GGA-PBE gives ZnGePAs in I212121, No. 24 an atomic volume of 22 Å³ per atom.
rVV10 gives B2 LiHg (+0.75% uniaxial strain along [110]) an electronic DOS in a window of about ±0.2 eV centered on the Fermi energy of 0.324 states/eV per atom, an average band velocity magnitude at EF of 11.36 10⁵ m/s, an energy relative to the unstrained structure of 0.091 meV/atom and an axial stress under uniaxial loading (tensile positive) of 0.182 GPa.
GGA-PBE predicts that MgZnSe2 in R3m, No. 160 (-1.5% uniaxial strain along [0001]) has an energy relative to the unstrained structure of 1.315 meV/atom and an axial stress under uniaxial loading (tensile positive) of -1.102 GPa.
r²SCAN predicts that tetragonal Mn2Sb in P4/nmm (remark: not the ground state) has a net magnetization of 2.5 μB per atom. When it is measured, the saturation moment per atom is 0.627 μB (0 K, absolute saturation).
r2SCAN+rVV10 predicts that HfSnO4 in P-3m1, No. 164 has an electron effective mass m* of 0.44 m0.
PET-OMAD-S (machine-learned potential) predicts that D022 NbAl3 in I4/mmm (at 6 GPa) has an atomic volume of 15 Å³ per atom.
PET-MAD-S 1.6+D3(BJ) (machine-learned potential) gives Ga4TeSe2S in R3m (remark: without LO-TO splitting) a highest Γ-point phonon frequency of 325 cm⁻¹.
r2SCAN0 gives orthorhombic CaTiO3 in Pnma, No. 62 (+1% uniaxial strain along [001], other dimensions held) a calculated smallest direct gap of 4.913 eV. As measured, unstrained CaTiO3 (orthorhombic perovskite, Pnma) has a smallest direct gap of 3.5 eV (Gamma-Gamma, approximate).
GGA-PBEsol gives rhombohedral BiFeO3 in R3c (-2% uniaxial strain along [1-100]) a net magnetization of 0.0 μB per atom. Experiment gives BiFeO3 (perovskite) a saturation moment per atom of 0.01 μB (in a saturating field, 5 K, weak ferromagnetism of canted antiferromagnet, epitaxial film, SQUID magnetometry).
r2SCAN+D3(BJ) predicts that β-Hg2MoO4 in P21/c, No. 14 (+2.4% uniaxial strain along [001]) has an atomic volume of 18 Å³ per atom.
PBE+D3(BJ) predicts that V3S4Se2 in P-3m1, No. 164 has an atomic volume of 17 Å³ per atom.
DFT-LDA predicts that Cu5NiSn2 in Pmm2 has an enthalpy of formation of 0.0 eV per atom.
MACE-MPA-0 (machine-learned potential) gives HfSi in Cmmm an atomic volume of 18 Å³ per atom. Experimentally, HfSi (Pnma) has a volume of 16.97 Å³/atom (diffraction).
GGA-PBEsol gives Cu2NiSn in Fm-3m a cell length a of 5.976 Å, a mass per unit volume of 9.474 g/cm^3 and a ⟨dNN⟩ of 2.588 Å. Experimentally, it has a = 5.958 Å (Cu2MnAl type).
r²SCAN gives TiO2 in P63/mmc, No. 194 a calculated band-gap energy of 3.8 eV. When TiO2 (phase not stated) is measured, the band gap is 3.0 eV (bulk).
GGA-PBE predicts that In8P5As3 in Pm, No. 6 (+1.6% uniaxial strain along [100]) has an energy relative to the unstrained structure of 1.917 meV/atom and an axial stress under uniaxial loading (tensile positive) of 1.450 GPa.
PET-OMat-S (machine-learned potential) predicts that SnSi2Ge3 in I-4m2, No. 119 (+1.5% biaxial strain in the (001) plane) has an atomic volume of 25 Å³ per atom.
DFT-LDA predicts that MgZn3O4 in Cc (-2% biaxial strain in the (001) plane) has an atomic volume of 11 Å³ per atom.
GGA-PBEsol gives monoclinic Ga2O3 (+3% uniaxial strain along [010]) a calculated band-gap energy of 2.1 eV. In experiments on unstrained Ga2O3 (β, C2/m), the band gap is 4.7 eV.
PW91 gives ZrSn3S8 in R-3m a calculated band-gap energy of 0.7 eV.
EAM (force field) gives Co2FeAl in Cmmm, No. 65 an atomic volume of 12 Å³ per atom.
revPBE predicts that MgScPtSi in P63mc, No. 186 (-1.5% uniaxial strain along [1-100]) has an electronic DOS in a window of about ±0.2 eV centered on the Fermi energy of 0.302 states/eV per atom.
HSE06@PBE gives Be3B2O6 in P42/mnm, No. 136 (-3% uniaxial strain along [100]) a calculated band-gap energy of 9.7 eV.
r²SCAN gives MoSn in P213, No. 198 an atomic volume of 19 Å³ per atom.
r²SCAN gives MgCu2-type LaAl2 an enthalpy of formation of -0.5 eV per atom. Experimentally, it has a formation enthalpy of -36 kcal/mol, or -0.52 eV/atom (298 K).
GGA-PBEsol gives AgCuAl3 in P2/m, No. 10 (+1% uniaxial strain along [100], other dimensions held) a ⟨dNN⟩ of 2.544 Å, a shortest center-to-vertex distance in the Al coordination polyhedron of 2.511 Å and a maximum distance from Al to its first-shell neighbors of 3.020 Å.
r2SCAN+D4 gives SbBP2 in P3m1, No. 156 an electronic DOS in a window of about ±0.4 eV centered on the Fermi energy of 0.196 states/eV per atom.
SevenNet-0 (machine-learned potential) predicts that Mg3FeSi2O8 in Pmc21, No. 26 has an atomic volume of 11 Å³ per atom.
PET-OMAD-S (machine-learned potential) gives HfAlN in Pmn21, No. 31 an atomic volume of 13 Å³ per atom.
PBE+D3(BJ) predicts that CdZn5Te6 in Amm2, No. 38 has an enthalpy of formation of -0.1 eV per atom.
DFT-LDA predicts that vacancy-ordered double perovskite Cs2TeCl6 in Fm-3m has a calculated band-gap energy of 2.6 eV. Measurements on it find an optical gap of 2.51 eV (powder, optical absorption edge).
GGA-PBE predicts that GaAlPSb in R3m (+1% biaxial strain in the (0001) plane) has a strain component in the direction normal to (0001) of -0.444 %.